InAlPSb (P3m1) (-1% biaxial strain in the (11-20) plane) was studied in PET-MAD-S 1.6 (machine-learned potential), where its energy relative to the unstrained cell equals 1.765 meV/atom and its mean in-plane stress, positive in tension equals -1.061 GPa.
Within DFT (PBE), Hf4ZrCN4 (R3m) (-1% biaxial strain in the (0001) plane) is found to have a lattice constant a of 3.202 Å, a lattice constant c of 39.88 Å, a density of 12.29 g/cm³, a mean distance to the nearest neighbour of 2.264 Å, a shortest distance from N to its first shell of neighbours of 2.242 Å and a longest distance from N to its first shell of neighbours of 2.309 Å.
GaAlP₂ (P3m1) (at 0.5 GPa) was studied in GFN1-xTB (tight binding), where its volume equals 21.8 Å³/atom.
La₂ScAl₃O₉ (Cmmm) was studied in DFT (PBE), where its volume equals 10.7 Å³/atom.
GeTiO₃ (Amm2) was studied in DFT (PBEsol), where its mean electron effective mass equals 1.10 m_e.
Within DFT (PBEsol), GaBi (R-3m) is found to have a volume of 25.4 Å³/atom.
As measured, unstrained ZnS (F-43m) has a volume of 19.09 Å³/atom (diffraction). Within PET-OMat-S (machine-learned potential), zinc-blende ZnS (F4̄3m) (-1.2% biaxial strain in the (001) plane) is found to have a volume of 20.0 Å³/atom.
K₂Mn₅Sn₃ (I4/mmm) was studied in DFT (PBE), where its lattice constant a equals 4.674 Å and its lattice constant c equals 22.37 Å.